Computed values

| Crystal | Space group | Case | Theory | Remark | ω_max(Γ) [1/cm] | lab value |
|---|---|---|---|---|---|---|
| HfZrMo₂O₈ | No. 47 | - | PET-OMat-S (machine-learned potential) | without LO-TO splitting | 662 | - |
| PtCuAl₂ | No. 156 | - | SevenNet-0 (machine-learned potential) | without LO-TO splitting | 405 | - |
| CaCdF4 | Cmmm | - | SevenNet-l3i5 (machine-learned potential) | without LO-TO splitting | 431 | - |
| InAl₂GaSe₆ | No. 146 | - | MACE-MPA-0 (machine-learned potential) | without LO-TO splitting | 254 | - |
| Cu2NbBiO6 | R-3 | - | SevenNet-l3i5 (machine-learned potential) | without LO-TO splitting | 648 | - |
| titanium monosilicide | No. 65 | (010) plane strained biaxially by +4.5%, remaining dimensions unchanged | RPBE | without LO-TO splitting | 278 | - |
| MnPdPtNi₉ | No. 99 | - | MACE-MPA-0 (machine-learned potential) | without LO-TO splitting | 240 | - |
| soda niter (NaNO₃) | - | pressurized to 8 GPa | LDA | without LO-TO splitting | 1484 | NaNO3 (R-3c): highest zone-centre phonon 1384 cm⁻¹ (powder, film, micro-Raman) |
| ordered Cd₀.₅Hg₀.₅Te | No. 156 | (0001) plane strained biaxially by +1.5%, remaining dimensions unchanged | Stillinger-Weber (force field) | without LO-TO splitting | 193 | - |
| HfSSe | P3m1 | +4.5% shear strain between [1-100] and [11-20] | PBE+D3(BJ) | without LO-TO splitting | 305 | - |
| zinc(II) sulfide | No. 194 | - | PBEsol | without LO-TO splitting | 293 | ZnS (F-43m): highest zone-centre phonon 278 cm⁻¹ (at 16 K, by Raman scattering) |
| gamma′-WCo₃ | - | - | EAM (force field) | without LO-TO splitting | 291 | - |
| Na2PtCl6 | Fm-3m | - | PBEsol | without LO-TO splitting | 360 | - |
| La2Al3In | Pmm2 | - | PBEsol | without LO-TO splitting | 313 | - |
| CsCl-type RuSi | Pm-3m | on the lattice of RuAl | PW91 | without LO-TO splitting | 154 | - |
| B11 TiCu | - | - | r2SCAN | without LO-TO splitting | 312 | - |